First-principles data

LuMoO3 in Pnma; r²SCAN+U; ρ 8.80 g cm⁻³; energy above the lowest-energy combination of other phases 15 meV per atom
cubic Sr4TiNb3O12 in Im-3m, (110)-oriented surface; r²SCAN; γ_surf 1.48 J m⁻²
orthorhombic MgNb2O4 in Pmma; HSE; calculated bandgap energy 2.00 eV
hexagonal antiperovskite Ba3SbN in P63/mmc, temperature: 600, bands: hse06, carriers: holes, doping: 19; derived from AMSET without the carriers' screening of phonons (r²SCAN's bands fitted to HSE06's, with spin-orbit coupling), and from the phonons' Boltzmann equation (r²SCAN+rVV10); figure of merit zT at 600 K and optimal hole doping, with κl scaled from its 300 K value 0.25
LiPdGa2 in Fm-3m; r²SCAN; electrical resistivity of a square nanowire 8 nm wide at 300 K (r2SCAN) 21.3 μΩ·cm
manganese aluminium boride MAB phase; GGA-PBEsol; net spin moment 0.00 μ_B/atom
BaCo(SO4)2 in C2/m; r²SCAN+U; ρ 3.85 g cm⁻³; energy above the lowest-energy combination of other phases 19 meV per atom
pyrochlore gadolinium stannate; HSE; calculated bandgap energy 4.53 eV; vs experimental value: band gap = 4.9 eV (experimental value quoted from Pei et al.)